| crystal | space group | case | theory | remark | result | measured |
|---|---|---|---|---|---|---|
| Sr2Pt2Cd | Immm | - | r2SCAN | - | volume 24.9 A^3/atom | volume = 24.86 Å³/atom (293 K, diffraction) |
| Nb2H | C222 | - | HSE06 | without LO-TO splitting | top zone-centre optical mode 1439 1/cm | - |
| WPtAg | P4/nmm | under biaxial strain of +2.4% in the (001) plane, other dimensions fixed | r2SCAN | - | minimum optical phonon frequency ω_min at the Γ point (imaginary modes negative) 20.98 1/cm | - |
| MgCu2HfTe4 | I-42m | biaxially strained by -3% in the (001) plane | LC-ωPBE | - | theoretical band gap E_g 6.02 eV | - |
| Ta2Nb3Ge | R-3m | - | PBEsol | - | bulk resistivity × MFP, basal plane 11.72 10⁻¹⁶ Ω m²; product of resistivity and electron mean free path along the c direction 12.57 10⁻¹⁶ Ω m²; VRH Poisson's ratio 0.353; aggregate compressional wave velocity V_P 4.856 km/s; transverse acoustic velocity v_T in polycrystalline form 2.312 km/s; Debye temperature from elastic constants 298.9 K | - |
| Y2In | P6_3/mmc | [1-100] axis strained uniaxially by -1.2% | PET-OMat-S (machine-learned potential) | without LO-TO splitting | top zone-centre optical mode 163 1/cm | - |
| Ba2RuRhSi2 | P-4m2 | - | r2SCAN | doubtful: it relaxed to a cell whose proportions differ from the given one's by over 8% | minimum optical phonon frequency ω_min at the Γ point (imaginary modes negative) 62.05 1/cm | - |
| NbAgCo4 | F-43m | - | MACE-MPA-0 (machine-learned potential) | - | volume 12.8 A^3/atom | - |
| δ-hafnium mononitride | - | under biaxial strain of +2% in the (111) plane, other dimensions fixed | r2SCAN | - | electron-phonon resistivity at 300 K 19.7 μΩ-cm | unstrained HfN (rock-salt, Fm-3m): resistivity = 33 μΩ cm (bulk, approximate) |
| Sn2PtSe6 | P-31m | - | GLLB-SC | - | theoretical band gap E_g 1.43 eV | - |
| β-vanadia | - | under biaxial strain of +2.4% in the (001) plane, other dimensions fixed | DD-r2SCANH | - | theoretical band gap E_g 3.12 eV | unstrained V2O5 (orthorhombic, Pmmn): band gap = 2.24 eV (semiconducting state, below transition temperature) |
| ZrRu4Al3 | P4/mmm | - | MACE-MPA-0 (machine-learned potential) | - | volume 14.8 A^3/atom | - |